Simulation summary

Q: What does OFR2 give for Mo2GaC (R-3m) (on the lattice of Cr2GaC)?
A: The N(E) within ~0.2 eV of E$_{F}$ is 0.884 states/eV per atom and the mean magnitude of the group velocity on the Fermi surface is 3.633 10⁵ m/s.

Task: estimate the HSE06 result for HfTiAu (P4/nmm).
Answer: ΔE$_{f}$ -0.40 eV/atom

Q: What does PBEsol give for AgAlS2 (P3m1) (+1.5% biaxial strain in the (11-20) plane)?
A: The volume per atom is 18.2 Å^3/atom.
Experimentally, unstrained AgAlS2 (P3m1) has a volume of 18.14 Å³/atom (diffraction).

Q: What does N12 give for HgMgS$_{2}$ (R$\bar{3}$m, no. 166)?
A: The lowest zone-center optical phonon frequency (negative if imaginary) is 80.74 cm^-1, the average high-frequency dielectric constant is 5.606, the static refractive index n(0) averaged over directions is 2.368 and the n$_{e}$ − n$_{o}$ is 0.864.

Task: estimate the PBEsol result for Al$_{4}$Mo$_{3}$Nb (Pm, no. 6).
Answer: Debye temperature from elastic wave velocities 407.3 K

Q: What does HSE06 give for LuGeS (P4/nmm, no. 129)?
A: The lowest zone-center optical phonon frequency (negative if imaginary) is -59.72 cm^-1.

Q: What does HSEsol give for HgTe (F$\bar{4}$3m, no. 216) (ε_[111] = +1%, uniaxial)?
A: The volume per atom is 34.2 Å^3/atom.
Experiment gives unstrained HgTe (F-43m) a volume of 33.50 Å³/atom (diffraction).

Q: What does HSE06 give for Pd3Ga (Pm-3m)?
A: The calculated energy gap is 0.00 eV.